First-principles data

MS-B86bl gives Cd$_{2}$Se$_{2}$TeZn [I-4m2] a calculated bandgap energy of 0.86 eV.

PBEsol predicts that Ca4NiPd3Zn2 [C2] has a calculated bandgap energy of 0.00 eV.

GLLB-SC predicts that HfOSe [P4/nmm] (-2.25% biaxial strain in the (110) plane) has a calculated bandgap energy of 1.45 eV.

HSE06 predicts that AlGa$_{2}$N$_{2}$P [Imm2] (+1% biaxial strain in the (010) plane, other dimensions held) has a calculated bandgap energy of 1.10 eV.

HSE06@PBE gives a sheet of HfO2 a calculated bandgap energy of 6.82 eV.

r2SCAN gives CoIr$_{6}$Ru [P4/mmm] a calculated bandgap energy of 0.00 eV.

HSE06 gives Fe$_{2}$Pb$_{3}$Rh$_{8}$SnZn$_{2}$ [I4/mmm] a calculated bandgap energy of 0.00 eV.

r2SCAN gives Ba$_{2}$F$_{2}$O$_{2}$Pt [I4/mmm] (-2.4% biaxial strain in the (110) plane) a calculated bandgap energy of 0.00 eV.

PBEsol+DMFT predicts that CoIrNb$_{6}$ [I4/mmm] (on the lattice of V6IrCo) has a calculated bandgap energy of 0.00 eV.

HISS+SOC gives Cu$_{4}$La$_{2}$P$_{3}$ [I-4m2] a calculated bandgap energy of 0.00 eV.

HSE06 gives B19 PdTi a calculated bandgap energy of 0.00 eV.

HSE06 predicts that Hf$_{5}$Si$_{3}$ [P6$_{3}$/mcm] (on the lattice of Ti5Si3) has a calculated bandgap energy of 0.00 eV.

HSEsol predicts that tetragonal rutile O$_{2}$V has a calculated bandgap energy of 0.00 eV. In the lab, O2V (phase not stated) shows a band gap of 0.67 eV (semiconducting state, below transition).

r²SCANh gives AlAs$_{3}$Ga$_{3}$P [Pmm2] (+3% uniaxial strain along [100]) a calculated bandgap energy of 1.76 eV.

r2SCAN predicts that HgO$_{8}$S$_{2}$Sr [R-3] has a calculated bandgap energy of 3.41 eV.

LAK gives ZnAlNO [Pmc21] a calculated bandgap energy of 2.80 eV.

HSE06 gives Al$_{4}$CdSb$_{4}$Se [R3m] a calculated bandgap energy of 1.52 eV.

r²SCAN-L gives In$_{3}$N$_{2}$Sb [P31m] a calculated bandgap energy of 0.00 eV.

HSE06 predicts that AsCaCu [P-62m] has a calculated bandgap energy of 0.25 eV.

HSE06+D3 gives GaO$_{3}$Sb [P4mm] a calculated bandgap energy of 2.03 eV.

HSE06 predicts that thortveitite (Sc2Si2O7) [C2/m] has a calculated bandgap energy of 6.48 eV.

r2SCAN gives Pb$_{3}$Se$_{2}$Te$_{3}$Zn$_{2}$ [R3m] a calculated bandgap energy of 0.42 eV.

r2SCAN gives RhSc$_{5}$Zn$_{4}$ [P4/mmm] a calculated bandgap energy of 0.00 eV.

PBE0 gives LaN$_{2}$OTa [Fmmm] (-0.75% biaxial strain in the (001) plane) a calculated bandgap energy of 2.34 eV. As measured, unstrained LaN2OTa (monoclinic perovskite, C2/m) has a band gap of 1.95 eV (powder, UV-vis diffuse reflectance).

HLE16 gives Br$_{10}$CsP$_{2}$Rb$_{3}$ [Pmm2] (at 1.5 GPa) a calculated bandgap energy of 2.76 eV.

B3PW91 gives BrCsIRb [P4/mmm] (-3% uniaxial strain along [100]) a calculated bandgap energy of 5.40 eV.

r2SCAN gives Zr3AlC [Pm-3m] (-1% biaxial strain in the (001) plane) a calculated bandgap energy of 0.00 eV.

GW (G0W0 from HSE06) predicts that Sn4SeS3 [Pm] has a calculated bandgap energy of 0.67 eV. In the lab, SnS0.75Se0.25 (alloy, orthorhombic, Pnma) shows a smallest direct gap of 1.2 eV (film, UV-Vis transmission).

HSEsol gives AlMn [P4/mmm] (spins up-up-down) a calculated bandgap energy of 0.00 eV.

HISS gives delafossite CuInO2 [R-3m] (+3% shear strain between [1-100] and [11-20]) (remark: doubtful: the k-points may have missed a band edge, or a crossing of bands) a calculated bandgap energy of 2.66 eV.

LDA predicts that HfZrNb2Ga2 [I4mm] has a calculated bandgap energy of 0.00 eV.

HSE06 predicts that ilmenite-type O$_{3}$TiZn (+1% uniaxial strain along [0001], other dimensions held) has a calculated bandgap energy of 4.82 eV. In experiments on unstrained O3TiZn (R-3), the band gap is 3.1 eV.